First-principles data

Within PET-MAD-S 1.6 (machine-learned potential), ordered Cd0.5Hg0.5S (R3m, rhombohedral) (+1% uniaxial strain along [11-20]) is found to have an energy relative to the unstrained structure of 0.301 meV/atom and a uniaxial normal stress (compression negative) of 0.374 GPa. Al3GaIn2P6 (P-4m2, tetragonal) (-1% biaxial strain in the (110) plane) was studied in r2SCAN, where its calculated energy gap equals 1.80 eV. SnTaSr2O6 (C2/m, monoclinic) was studied in RPBE (remark: doubtful: it includes the strain energy of another functional's geometry), where its formation energy from the elements equals -2.35 eV/atom. Within HSE06, an atomically thin sheet of ordered InGa0.5Al0.5Se3 (+3% biaxial strain in its plane) is found to have an electron affinity of 4.19 eV. Within PBE, ordered Cd0.5Hg0.5S0.5Se0.5 (P3m1, trigonal) (+0.75% uniaxial strain along [11-20]) is found to have a mean transverse strain ε_trans of -0.271 %. NbTiHf2N4 (Pmmm, orthorhombic) was studied in AM05, where its calculated energy gap equals 0.00 eV. ZnAuNiPd (P42/mmc, tetragonal) was studied in PET-OMat-S (machine-learned potential) (remark: doubtful: the cells may differ in a second way, such as a distortion that only some of them made, so their differences needn't come from the stated change), where its relative energy E_rel (reference: F-43m ordering) equals -17.41 meV/atom. Within PBE, Al10CuW (R-3, rhombohedral) is found to have a calculated energy gap of 0.00 eV. Within PBEsol, YLuAl2O6 (P-3m1) (+2.4% uniaxial strain along [0001]) is found to have a m_h* (harmonic average over directions) of 1.250 m0, an energy relative to the unstrained structure of 3.457 meV/atom and a uniaxial normal stress (compression negative) of 4.177 GPa. Ti2MnOs (Fm-3m) (at 4.5 GPa) was studied in SCAN, where its average volume per atom equals 13.5 A^3/atom. CSi3 (Pmma, orthorhombic) was studied in WC, where its average volume per atom equals 15.3 A^3/atom. CsCl-type AlSc (+2.4% biaxial strain in the (001) plane) was studied in LDA, where its average volume per atom equals 18.4 A^3/atom. Within PBEsol, a sheet of VReSe2S2 (-0.5% uniaxial strain in its plane, at right angles to a shortest lattice vector) (remark: doubtful) is found to have an electron affinity of 4.34 eV. W3NbSe8 (P-6m2, hexagonal) (+3% biaxial strain in the (0001) plane, other dimensions held) was studied in r²SCAN+rVV10, where its lowest zone-center optical phonon frequency (negative if imaginary) equals 12.96 cm-1. Mg4As2O9 (P-3, trigonal) (at 6 GPa) was studied in PBE, where its average volume per atom equals 9.8 A^3/atom. Within rSCAN, rhombohedral perovskite RbGeI3 (+1.5% biaxial strain in the (10-10) plane) (remark: doubtful: the k-mesh, or the interpolation on it, may be too coarse) is found to have a m_h* (harmonic average over directions) of 0.212 m0 and an energy relative to the unstrained structure of -11.70 meV/atom. B20 RuSi was studied in r2SCAN, where its calculated minimum vertical band gap equals 0.394 eV. As measured, it has a band gap of 0.31 eV (activated resistivity). Within SevenNet-0 (machine-learned potential), ordered Hf0.25Ti0.75N (P4/mmm, tetragonal) (+0.5% biaxial strain in the (001) plane) is found to have an average volume per atom of 10.3 A^3/atom. Cu2NI (I-4m2, tetragonal) (at 6 GPa) was studied in LDA, where its volumetric change equals -5.663 %. Within EAM (force field), Cu4NiCo3 (C2, monoclinic) (+1% biaxial strain in the (100) plane) is found to have an average volume per atom of 11.6 A^3/atom. Within PBE, Fe2CdSr3O6 (C2/m, monoclinic) is found to have an electronic density of states near the Fermi level (within about 0.4 eV) of 0.332 states/eV per atom, a degree of spin polarisation around E_F of -53.94 % and a largest atomic spin magnetic moment of 2.994 Bohr magnetons. Within PBE, AlHfCSi (R3m, rhombohedral) is found to have an average volume per atom of 14.4 A^3/atom. Within r2SCAN, ordered Mg0.5Zn0.5O (P3m1, trigonal) is found to have an average volume per atom of 11.8 A^3/atom. Within PBE+D3, ordered Ga0.5Al0.5Bi (R3m, rhombohedral) (remark: doubtful) is found to have an electronic density of states near the Fermi level (within about 0.2 eV) of 0.051 states/eV per atom.